Computed values

T′-phase lanthanum cuprate, +3% biaxial strain in (110), no Poisson relaxation | r²SCAN | mean nearest-neighbor separation: 2.243 Å | minimum distance from Cu to its nearest neighbors: 2.026 Å | maximum first-shell Cu–neighbour separation r_max: 2.026 Å
CsKGaCl5 (Imm2) | r2SCAN+D3(BJ)-ATM | formation enthalpy: -1.88 eV/atom
gold tin antimonide (Au6SnSb) (Fm-3m) | GGA-PBEsol | room-temperature resistivity: 23.7 μΩ cm
strontium manganese phosphide (SrMn2P2) (P-3m1) | LDA+U | net spin moment: 0.60 μB per atom
barium tin telluride (BaSn2Te3) (C2/c) | GGA-PBEsol (remark: doubtful) | mean clamped-ion dielectric constant: 12.73 | polarization-averaged long-wavelength refractive index: 3.567
Nb3VAu4Al4 intermetallic (C2/m) | r²SCAN | avg. distance from Nb to its 14 NNs: 2.944 Å | avg. distance from V to its 14 NNs: 2.920 Å
Ba2Mg2Sb2O (P6_3/mmc) | PET-OMat-S (machine-learned potential) | cell volume per atom: 29.3 A^3/atom
germanium diiodide (P3m1) | GW (G0W0 from PBEsol) | calculated lowest direct bandgap: 2.712 eV; vs measured: GeI2 (P-3m1): band gap = 2.59 eV (optical measurement)
cesium magnesium thallium fluoride (CsMgTlF4) (I4mm) | r²SCAN | softest optical mode frequency at q = 0 (negative if unstable): 41.99 cm^-1 | mean clamped-ion dielectric constant: 2.688 | polarization-averaged long-wavelength refractive index: 1.639 | Δn (ne − no): -0.053
Cu2MgSiO4 (C2/m) | RPA@r2SCAN | formation enthalpy: -2.06 eV/atom
Au2GeTe3 (Cmc2_1) | r2SCAN+D3(BJ) (remark: doubtful: the cells may differ in a second way, such as a distortion that only some of them made, so their differences needn't come from the stated change; without LO-TO splitting) | highest optical phonon frequency at Γ: 219 cm^-1
B2 PdIn, uniaxial strain ∥ [110]: -1.6% | HSE | softest optical mode frequency at q = 0 (negative if unstable): 132.9 cm^-1
lanthanum osmium hydride (LaOsH6) (R-3m), in the unit cell of ThOsH6 | HSE | calculated bandgap: 0.00 eV
lithium lanthanum sulfide (LiLaS2) (P-3m1) | GGA-PBEsol | cell volume per atom: 23.0 A^3/atom
YAgSeS (P3m1), superlattice period 2 + 2 | GGA-PBEsol | mean clamped-ion dielectric constant: 8.091 | polarization-averaged long-wavelength refractive index: 2.844 | Δn (ne − no): -0.066
Rh7Ga (Fm-3m) | HSE | cell volume per atom: 13.5 A^3/atom
LaFeRhSi2 (F222) | r²SCAN | DOS near EF (about ±0.4 eV): 0.497 states/eV per atom
CABB double perovskite, under an applied pressure of 1 GPa | GGA-PBEsol | elastic modulus C44: 7.72 GPa | νH: 0.346 | longitudinal sound speed in the polycrystalline material: 3.004 km s⁻¹ | S-wave velocity of the polycrystalline material: 1.459 km s⁻¹ | Debye temperature from elastic wave velocities: 150.9 K; vs measured: Cs2AgBiBr6 (Fm-3m) at ambient pressure: C44 = 10.1 GPa (single crystal, 293 K, Brillouin light scattering)
In2C3N6 (C2/m), in the unit cell of Y2C3N6 | HSE | calculated lowest direct bandgap: 1.666 eV
calcium ytterbium cobalt germanide (CaYbCo4Ge4) (Cmmm) | HSE | cell volume per atom: 15.8 A^3/atom
Pb4SeS2Te (Cmmm) | r²SCAN | formation enthalpy: -0.60 eV/atom
Gd2La2ON3 (Pm) | GGA-PBEsol | lattice parameter a: 6.164 Å | lattice parameter b: 3.559 Å | c: 6.221 Å | mass per unit volume: 8.381 g/cc | mean nearest-neighbor separation: 2.488 Å | angle between the a and c axes of the conventional cell: 109.2 deg
Pb3Ge2S2Se3 (R3m) | PET-OMat-S (machine-learned potential) | cell volume per atom: 26.3 A^3/atom
HfPtPdZn intermetallic (I-4m2) | r²SCAN | cell volume per atom: 15.9 A^3/atom